DFT results

We ran HSE06 on RhIn2 in Fm-3m, no. 225 (remark: doubtful: it includes the strain energy of another functional's geometry) and found that its energy of formation is -0.46 eV/atom. We ran r²SCAN on ordered Hf0.5Ti0.5Cr2 in Pmma, no. 51 (2 + 2 superlattice) and found that its volume is 13.9 Å³/atom. Experimentally, InBr (Cmcm) has a band gap of 2.13 eV (an indirect exciton gap, at 2 K, by wavelength-modulated absorption, on a single crystal). We ran evGW0@r2SCAN on InBr in Fm-3m and found that its calculated band gap is 1.77 eV. When Ba2Au2GaSn in Pmc2_1, no. 26 (1 + 1 superlattice) is calculated with r2SCAN+SOC, the density of states within about 0.4 eV of the Fermi level is 0.551 states/eV per atom. We ran HSEsol on HfTiW4N2 in P21/m (2 + 2 superlattice) and found that its calculated band gap is 0.00 eV. We ran HSE06 on BiInAsP in R3m, no. 160 (1 + 1 superlattice) (remark: doubtful: it includes the strain energy of another functional's geometry) and found that its energy of formation is 0.10 eV/atom. We ran MS2 on Ta2WAl in P4/mmm (remark: doubtful: it includes the strain energy of another functional's geometry) and found that its energy of formation is -0.10 eV/atom. We ran HSE06 on MgY3Al2 in P4/mmm, no. 123 and found that its volume is 24.6 Å³/atom. When Ta4ReWMnCr in Pm, no. 6 (2 + 2 superlattice) is calculated with r²SCAN, the density is 16.08 g/cm³, the mean distance to the nearest neighbour is 2.668 Å, the lattice constant a is 8.850 Å, the lattice constant b is 3.139 Å, the lattice constant c is 8.926 Å and the β of the conventional cell is 90.04 °. We ran HSE06 on LuScSe4 in P4mm, no. 99 (1 + 1 superlattice) (remark: doubtful: it includes the strain energy of another functional's geometry) and found that its energy of formation is -1.51 eV/atom. When InCrFBrCl in Pmm2, no. 25 (2 + 2 superlattice) is calculated with HSE06, the largest spin moment on one atom is 3.704 μB. We ran PET-OMat-S (machine-learned potential) on LaPtGaN in P4/nmm and found that its volume is 17.9 Å³/atom. We ran HSE06 on SrCu2O2 in I4_1/amd, no. 141 and found that its energy of formation is -1.47 eV/atom. When Ba2CPNI2 in Cm, no. 8 is calculated with r²SCAN, the mean electron mass is 1.80 m_e. We ran HSE06 on tetragonal BaO2 in I4/mmm, no. 139 (remark: doubtful: two programs disagree under PBEsol) and found that its hole mass (harmonic mean over directions) is 2.773 m_e. We ran PET-MAD-S 1.6 (machine-learned potential) on AgGa3P2Se2 in P-4m2, no. 115 and found that its volume is 22.5 Å³/atom. As measured, KTa0.5Nb0.5O3 (alloy) has a refractive index of 2.275 (film, at 488 nm). When K2TaNbO6 in R3m, no. 160 (2 + 2 superlattice) is calculated with HSE06+BSE, the binding energy of the lowest direct exciton is 0.528 eV, the reflectance at 589 nm is 15.83 % and the refractive index at 589 nm is 2.321. When UPS (P4/nmm) is measured, the ordered moment is 1.6 μB (ZrSiS type, for U). When UPS in P4/nmm is calculated with HSE12s, the largest spin moment on one atom is 2.009 μB. When Sc3TiNiPt in P4/mmm, no. 123 (1 + 1 superlattice) is calculated with MACE-MPA-0 (machine-learned potential), the energy of formation is -0.53 eV/atom. When Ti2Ru3BiSb in R3m, no. 160 (2 + 2 superlattice) is calculated with PBEsol, the energy of formation is -0.39 eV/atom. We ran PBEsol on SrLaRh in Cmcm, no. 63 and found that its calculated band gap is 0.00 eV. We ran PET-MAD-S 1.6 (machine-learned potential) on HfSnPb in Amm2, no. 38 (1 + 1 superlattice) and found that its energy of formation is -0.04 eV/atom. When ordered ZnSe0.25Te0.75 in R3m, no. 160 is calculated with HSE06, the onset of strong absorption (10 per μm) is 3.236 eV, the reflectance at 589 nm is 25.07 %, the refractive index at 589 nm is 2.998, the extinction coefficient at 589 nm is 0.144, the refractive index at 193 nm is 1.800 and the extinction coefficient at 193 nm is 2.637. When Cu2CdGeSe2S2 in P-42m (2 + 2 superlattice) is calculated with HSE06, the volume is 21.7 Å³/atom.